crystal & space group & system & theory & result & experiment \\
\hline
Co₄CuAgAl₂ & Cmmm & biaxially strained by +3% in the (001) plane & EAM (force field) & elastic strain energy 14.19 meV atom⁻¹; average in-plane stress (tensile positive) 5.664 GPa & - \\
Zr₂Ir₃In₂ & R-3m & - & HSE06 & frequency of the lowest Γ-point optical mode (negative values denote imaginary frequencies) 77.31 cm⁻¹ & - \\
Pd4ZnGaP & P4/mmm & - & PBEsol & formation energy from the elements -0.52 eV atom⁻¹ & - \\
BaFCl & P-6m2 & - & LDA & mean atomic volume 23.0 Å³ per atom & BaFCl (P4/nmm): volume 23.25 Å³/atom (diffraction) \\